Computed values

When Cl$_6$Cs$_2$KY (Fm-3m) is calculated with r²SCAN+rVV10, the volume is 33.9 Å³ per atom. When Mn2V3O8 (R-3) is calculated with r²SCAN+U, the volume is 11.5 Å³ per atom. We ran DFT-PBE on tetragonal BaMoO$_4$ and found that its volume is 17.3 Å³ per atom. Experiment gives it a volume of 16.67 Å³/atom (298 K, diffraction). We ran DFT-r2SCAN on SnRuSe (Pmn21) and found that its volume is 19.6 Å³ per atom. When CsPbSb (Imm2) is calculated with r²SCAN+rVV10, the bulk modulus is 14 GPa, the shear modulus is 9 GPa and the Young's modulus is 21 GPa. We ran DFT-r2SCAN on CrKO$_3$Zn (R3m) and found that its density is 4.74 g/cm³, its energy above competing phases is 19 meV/atom and its cohesive energy is 4.35 eV/atom. We ran DFT-r2SCAN on monoclinic HO$_2$Y and found that its density is 4.58 g/cm³, its energy above competing phases is -25 meV/atom and its cohesive energy is 5.90 eV/atom. When NaNiGe (I-42m) is calculated with DFT-r2SCAN, the formation energy is -0.14 eV per atom. We ran DFT-r2SCAN on Ag$_6$Hg$_2$Na$_4$S$_7$ (Fmm2) and found that its formation energy is -0.52 eV per atom. When Cl$_6$CsNb (R-3) is calculated with DFT-PBE, the density is 2.54 g/cm³, the energy above competing phases is 10 meV/atom and the cohesive energy is 3.59 eV/atom. When BeP2N4 (I-42d) is calculated with DFT-PBE, the volume is 8.7 Å³ per atom. When AlK$_2$N$_2$Na (Ibam) is calculated with DFT-HSE06, the computed least direct gap is 2.36 eV. We ran r²SCAN+U on F$_{10}$Mn$_3$ (P-1) and found that its density is 3.41 g/cm³ and its energy above competing phases is 27 meV/atom. We ran r²SCAN+rVV10 on Bi$_5$Tb$_3$Ti (P6$_3$/mcm) and found that its formation energy is -0.78 eV per atom. We ran r²SCAN+rVV10 on AlICl6 (P21, no. 4) and found that its density is 2.68 g/cm³, its energy above competing phases is 9 meV/atom and its cohesive energy is 2.73 eV/atom. Measurements on AlICl6 (monoclinic) find a density of 2.64 g/cm³ (single crystal, X-ray density, single-crystal X-ray diffraction). We ran r²SCAN+rVV10 with independent particles and HSE06's gap on HfZrBr4 (P-6m2) (gap: HSE06, wavelength: 589, thickness: 500) and found that its electronic permittivity by independent particles is 8.81. We ran rev-vdW-DF2 on Cu5Te2 (R-3m) and found that its magnetic moment is 0.00 μB per atom. We ran DFT-r2SCAN on CsTaWO6 (Ima2) and found that its formation energy is -2.73 eV per atom. When CsAlCl4 (cesium aluminum chloride) (Pnma) (temperature: 300) is calculated with PET-MAD, anharmonic (SCPH), static frequency at 300 K (on a structure that the potential relaxed and DFT didn't), the static frequency of the lowest optical mode at Γ at 300 K by SCPH in a learned potential is 19 cm⁻¹. When Br$_4$Pd (P2/c) is calculated with rev-vdW-DF2, the volume is 26.7 Å³ per atom. When F$_3$LiPb (Pm-3m) is calculated with DFT-HSE06, the computed least direct gap is 5.27 eV. When BeF$_6$Pb$_2$ (C2/c) is calculated with DFT-HSE06, the magnetic moment is 0.00 μB per atom. When quartz-type BO$_4$P is calculated with DFT-r2SCAN, the density is 3.06 g/cm³, the energy above competing phases is 28 meV/atom and the cohesive energy is 5.91 eV/atom. When BO4P (P3121) is measured, the density is 3.069 g/cm³ (quartz type, X-ray density). We ran DFT-r2SCAN on BaRh3As2 (P6/mmm) and found that its volume is 18.5 Å³ per atom. We ran DFT-PBE on F$_6$InTa (P-31c) and found that its formation energy is -2.94 eV per atom. We ran DFT-PBE on CrKO$_2$ (R3m) and found that its largest atomic moment is 2.38 μB, its magnetisation is 0.00 T and its lead of parallel spins over the best other order is -29 meV per magnetic atom. When Ba$_4$Fe$_3$O$_{12}$Zr (Im-3) is calculated with DFT-PBE, the density is 6.21 g/cm³, the energy above competing phases is 79 meV/atom and the cohesive energy is 5.56 eV/atom. We ran DFT-r2SCAN on BaCoN (P42/mmc) and found that its magnetic moment is 0.00 μB per atom. We ran DFT-PBE on GdHO (Pnma) and found that its formation energy is -2.18 eV per atom. We ran DFT-r2SCAN on Fe$_4$N$_7$Zn$_4$ (F-43m) and found that its spin polarisation of a current along its best direction is 0.0 %, its largest altermagnetic splitting is 0.00 eV, its mean altermagnetic splitting is 0.000 eV and its lead of the best altermagnetic order over the best other is -0.3 meV per magnetic atom. When BrMo$_3$Te$_6$ (P-62m) is calculated with r²SCAN+rVV10, the volume is 29.4 Å³ per atom. We ran DFT-r2SCAN on Mn4CN2 (P4/mmm, no. 123) and found that its magnetic moment is 0.04 μB per atom.